DFT results

Within GW (G0W0@r2SCAN), La<sub>2</sub>ZnO<sub>4</sub> [I4/mmm, #139] is found to have a calculated band gap E<sub>g</sub> of 2.4 eV. KSm(CO<sub>3</sub>)<sub>2</sub> [R-3, #148] was studied in hybrid DFT (HSE06) (remark: 4f levels left out), where its calculated band gap E<sub>g</sub> equals 6.3 eV. Within hybrid DFT (HSE06), Na<sub>3</sub>AsO<sub>2</sub>S<sub>2</sub> [Cm, #8] is found to have a calculated band gap E<sub>g</sub> of 4.2 eV. AgCrSe<sub>2</sub> [R3m, #160] was studied in hybrid DFT (HSE06), where its calculated band gap E<sub>g</sub> equals 1.2 eV. As measured, it has a band gap of 0.5 eV (ordered layered phase, single crystal, optical conductivity from reflectivity). TiGe<sub>2</sub>TeF<sub>6</sub> [P1, #1] was studied in hybrid DFT (HSE06), where its calculated band gap E<sub>g</sub> equals 1.5 eV. Within DFT (r2SCAN), InNbO<sub>3</sub> [R3m, #160] is found to have a calculated band gap E<sub>g</sub> of 0.8 eV. Within hybrid DFT (HSE06), Zn2SbBF4 [Pna21] is found to have a calculated band gap E<sub>g</sub> of 3.5 eV. YSb<sub>2</sub>O<sub>4</sub>I [P4/mmm, #123] was studied in G0W0 with spin-orbit coupling, where its calculated band gap E<sub>g</sub> equals 1.7 eV. wurtzite Ge<sub>0.5</sub>Si<sub>0.5</sub> was studied in hybrid DFT (HSE06), where its calculated band gap E<sub>g</sub> equals 1.0 eV. Measurements on Ge0.5Si0.5 (alloy, amorphous) find an optical gap of 1.45 eV (film, hydrogenated a-Si,Ge:H, about 50 at.% Ge, glow discharge, Tauc plot). NaAlSeS [Ima2, #46] was studied in r2SCAN+rVV10, where its calculated band gap E<sub>g</sub> equals 3.4 eV. Within hybrid DFT (HSE06), Sb<sub>3</sub>O<sub>5</sub>F<sub>3</sub> [P1, #1] is found to have a calculated band gap E<sub>g</sub> of 4.2 eV. Li<sub>2</sub>CeBr<sub>4</sub>Cl<sub>2</sub> [C2/m, #12] was studied in hybrid DFT (HSE06), where its calculated band gap E<sub>g</sub> equals 2.6 eV. Within DFT (r2SCAN), YRuP [P6<sub>3</sub>/mmc, #194] is found to have a calculated band gap E<sub>g</sub> of 0.0 eV. Li<sub>7</sub>Ge<sub>2</sub> [P-3m1, #164] was studied in DFT (r2SCAN), where its calculated band gap E<sub>g</sub> equals 0.0 eV. Within hybrid DFT (HSE06), LiICl<sub>4</sub> [P4/n, #85] is found to have a calculated band gap E<sub>g</sub> of 3.5 eV. Within hybrid DFT (HSE06), PbGa<sub>2</sub>S<sub>4</sub> [I4, #79] is found to have a calculated band gap E<sub>g</sub> of 3.1 eV. In experiments on PbGa2S4 (orthorhombic, Fddd), the band gap is 2.38 eV.